triclinic copper(II) tungstate by LAK -> C33 189 GPa, C44 76.2 GPa, C66 71.3 GPa
hcp Y in P63/mmc by PBE+D3 -> C33 85.2 GPa, C44 26.2 GPa, C66 26.6 GPa [lab value: C33 77 GPa, C44 24.31 GPa, C66 24.7 GPa (hexagonal, single crystal, 298 K)]
half-Heusler HfNiSn in F-43m by PBE0 -> C33 267 GPa, C44 84.5 GPa, C66 84.5 GPa
goslarite (ZnSO4·7H2O) by LAK -> C33 36.9 GPa, C44 11.4 GPa, C66 18.9 GPa
chlorargyrite (silver(I) chloride) by LAK -> C33 63.7 GPa, C44 7.1 GPa, C66 7.1 GPa [lab value: C44 6.2 GPa (295 K)]
α-iron sesquioxide in R-3c by GGA-PBEsol -> C33 276 GPa, C44 70.9 GPa, C66 77.7 GPa [lab value: C33 299.2 GPa (single crystal, 298 K, ultrasonic), C44 85 GPa (hematite, single crystal), C66 93.5 GPa (hematite, single crystal)]
orthorhombic cadmium monoantimonide in Pbca by AM05 -> C33 71.0 GPa, C44 13.4 GPa, C66 21.0 GPa
chalcopyrite zinc tin diphosphide by vdW-DF2 -> C33 84.2 GPa, C44 43.9 GPa, C66 43.6 GPa
MnP-type nickel monosilicide in Pnma by LAK -> C33 235 GPa, C44 116 GPa, C66 131 GPa
cubic Laves phase HfV2 by LDA -> C33 187 GPa, C44 7.2 GPa, C66 7.2 GPa [lab value: C44 17 GPa (Laves C15, 200 K)]
O'3-sodium nickelate by AM05 -> C33 190 GPa, C44 62.6 GPa, C66 76.1 GPa
BeAl2O4 in Pnma by B3LYP -> C33 521 GPa, C44 144 GPa, C66 135 GPa